Crystal & Space group & System & Theory & Remark & Result \\
\hline
NaTa$_{2}$N$_{3}$ & P$\bar{3}$m1 & - & DFT (r2SCAN) & - & modulus of rigidity (G) 109 GPa; Young's modulus 270 GPa \\
Pd3B & P21/c & (011) surface & DFT (r2SCAN) & - & surface energy per unit area 1.47 J m⁻² \\
(011)-oriented RbNa$_{2}$As surface & Pmmn & - & DFT (r2SCAN) & on (011), C next to Na and Rb, H to As & energy of dissociatively adsorbed CH$_{4}$ with adjacent fragments, using the r²SCAN functional 0.73 eV \\
W$_{2}$NiPt$_{3}$ & Pmmn & - & DFT (r2SCAN) & - & magnetization M 0.00 μB per atom \\
Na$_{3}$GaSiO$_{5}$ & Pna2$_{1}$ & - & hybrid DFT (HSE06) & - & theoretical min. direct gap 4.80 eV; theoretical band gap with SOC 4.70 eV \\
Zr$_{15}$WN$_{16}$ & P$\bar{6}$m2 & - & DFT (r2SCAN) & - & E$_{form}$ -1.82 eV per atom \\
V$_{6}$TcRh & I4/mmm & - & DFT (r2SCAN) & - & magnetization M 0.00 μB per atom \\
(201)-oriented LaNd$_{3}$Ag$_{4}$Cl$_{16}$ surface & P$\bar{4}$ & - & r2SCAN+rVV10 & perhaps lowered by a distortion & surface energy per unit area 0.38 J m⁻² \\
Pt$_{3}$Cu$_{2}$ & P3m1 & - & DFT (r2SCAN) & - & E$_{form}$ -0.14 eV per atom \\
Bi$_{12}$RuO$_{20}$ & R3 & gap: HSE06, wavelength: 589, thickness: 500 & r2SCAN with independent particles and HSE06's gap & - & polarization anisotropy of the absorption onset 0.01 eV; optical absorption coefficient α at 589 nm 0.00 per μm; photovoltaic efficiency limit for an absorber thickness of 500 nm 14.7 %; electronic contribution to the relative permittivity at the independent-particle level 5.56 \\
BaV(PO$_{4}$)$_{2}$ & C2/m & - & r2SCAN+U, with HSE06's ε∞ & - & highest Γ-point phonon frequency including LO–TO splitting 1176 cm^-1 \\
(010)-oriented CsCaAlTe$_{3}$ surface & Cmcm & - & r2SCAN+rVV10 & - & ionization potential (IP) 2.90 eV \\
Hf2Mo2SiO12 & Pbcn & - & DFT (r2SCAN) & - & modulus of rigidity (G) 31 GPa; Young's modulus 75 GPa \\
ScHf5N3 & C2/m & - & DFT (r2SCAN) & - & elongation of the equilibrium crystal habit 1.02; Wulff shape flatness 1.03; Wulff-averaged surface energy 2.11 J m⁻²; energy of formation of a 5 nm nanocrystal -1.088 eV per atom; sphericity of the equilibrium crystal shape 0.94 \\
HgAl$_{2}$O$_{4}$ & Fd$\bar{3}$m & - & DFT (r2SCAN) & - & magnetization M 0.00 μB per atom \\
Ag9Ta8O24 & R-3 & - & DFT (r2SCAN) & - & mass density 8.30 g/cm3; energy relative to competing phases 77 meV/atom; cohesive energy of the solid 5.95 eV per atom; DOS at the Fermi level 0.11 per eV per atom \\
GaAlO$_{3}$ & P2$_{1}$/m & - & DFT (r2SCAN) & - & B$_{0}$ 192 GPa \\
Pb$_{2}$TeO$_{6}$ & P312 & - & r2SCAN+rVV10 & - & mass density 7.77 g/cm3; energy relative to competing phases 11 meV/atom; cohesive energy of the solid 4.04 eV per atom \\
(11$\bar{2}$0)-oriented Na$_{3}$PO$_{3}$S surface & R3c & - & DFT (r2SCAN) & - & surface energy per unit area 0.44 J m⁻² \\
Cu$_{2}$NiAlS$_{4}$ & P$\bar{4}$2m & - & hybrid DFT (HSE06) & - & theoretical bandgap 0.00 eV \\
(0001)-oriented Pb$_{3}$Th$_{2}$Zr$_{4}$N$_{4}$ surface & P6$_{3}$/mmc & - & DFT (r2SCAN) & - & WF 4.90 eV \\
Ba$_{2}$GaTaO$_{6}$ & P$\bar{3}$m1 & - & DFT (r2SCAN) & - & mean atomic volume 13.6 Å^3/atom \\
(21$\bar{3}$1)-oriented Tm$_{2}$Rh$_{3}$Ge surface & R$\bar{3}$m & - & DFT (r2SCAN) & - & WF 3.49 eV \\
Fe2Ga(AsO4)3 & C2 & - & hybrid DFT (HSE06) & - & magnetization M 0.00 μB per atom \\
Mn$_{3}$FeAl$_{4}$ & P4/mmm & - & DFT (r2SCAN) & - & largest atom-resolved magnetic moment 3.15 μ_B; magnetization 0.06 T; absolute spin polarisation at the Fermi level 18 %; energy change from FM to the most stable non-FM ordering -40 meV per magnetic atom \\
Hf$_{5}$BN$_{4}$ & I4/m & neutral N vacancy, N-rich limit & DFT (r2SCAN) & - & formation energy 3.73 eV \\
IrPd$_{11}$Au$_{4}$Sn$_{13}$Sb$_{3}$ & P3m1 & - & DFT (LDA) & - & modulus of rigidity (G) 33 GPa; Young's modulus 91 GPa \\
indium gallium aluminum nitride InGaAl2N4 & No. 82 & - & hybrid DFT (HSE06) & - & mean atomic volume 11.7 Å^3/atom \\
NbNi$_{8}$ & I4/mmm & - & DFT (r2SCAN) & - & mass density 9.29 g/cm3; energy relative to competing phases 29 meV/atom; cohesive energy of the solid 4.95 eV per atom; DOS at the Fermi level 1.09 per eV per atom \\
(110)-oriented CaCuSbS$_{3}$ surface & Pmn2$_{1}$ & slab: large & the study of adsorption in HSE06+D4 (starting from r2SCAN+rVV10's structures) & - & adsorption energy E$_{ads}$ of CO calculated using HSE06 with the D4 dispersion correction -0.91 eV \\
La$_{4}$Ge$_{2}$N & I4/mmm & - & DFT (r2SCAN) & - & E$_{form}$ -1.03 eV per atom \\
Rb$_{2}$GdScO$_{4}$ & P2/c & - & a calculation of Ce³⁺'s light (PBEsol ΔSCF and a learned potential's force constants) & - & width per band of the emission doublet of trivalent cerium at room temperature 257 meV \\